Benchmark for SrHfO3 (Pnma)

Static dielectric constant
- calculated, r2SCAN: 29.5
- calculated, PBEsol: 29.22
- experiment: 31 (ceramic, at 1 MHz)
- experiment: 19 (approximate value)

Thermal expansion at 300 K
- calculated, r2SCAN, quasi-harmonic to first order: 7.8 10⁻⁶/K
- calculated, r2SCAN: 7.9 10⁻⁶/K
- experiment: 11.3 10⁻⁶/K (perovskite, polycrystal, 300 to 1200 K)

Transverse speed of sound
- calculated, r2SCAN: 3.56 km/s
- experiment: 3531 m/s, or 3.531 km/s (orthorhombic perovskite, ceramic, 298 K, 91% dense, ultrasonic pulse-echo)

Shear modulus
- calculated, r2SCAN+rVV10: 97 GPa
- calculated, HSE06: 98 GPa
- calculated, r2SCAN: 97 GPa
- experiment: 87.9 GPa (orthorhombic perovskite, ceramic, 298 K, 91% dense, ultrasonic pulse-echo)

Longitudinal speed of sound
- calculated, r2SCAN: 6.22 km/s
- experiment: 6118 m/s, or 6.118 km/s (orthorhombic perovskite, ceramic, 298 K, 91% dense, ultrasonic pulse-echo)

Lattice thermal conductivity at 300 K
- calculated, Boltzmann equation in the hybrid HSE06, by the Boltzmann equation in HSE06: 4.42 W/(m K)
- calculated, r2SCAN: 4.5 W/(m K)
- calculated, Boltzmann equation in the hybrid HSE06: 4.42 W/(m K)
- experiment: 5.2 W/(m K) (thermal conductivity, orthorhombic perovskite, ceramic, 298 K, corrected to 100% density)
- experiment: 4.54 W/(m K) (thermal conductivity, orthorhombic perovskite, ceramic, 298 K, 91% dense, laser flash)
- experiment: 5.125 W/(m K) (thermal conductivity, polycrystal, 300 K)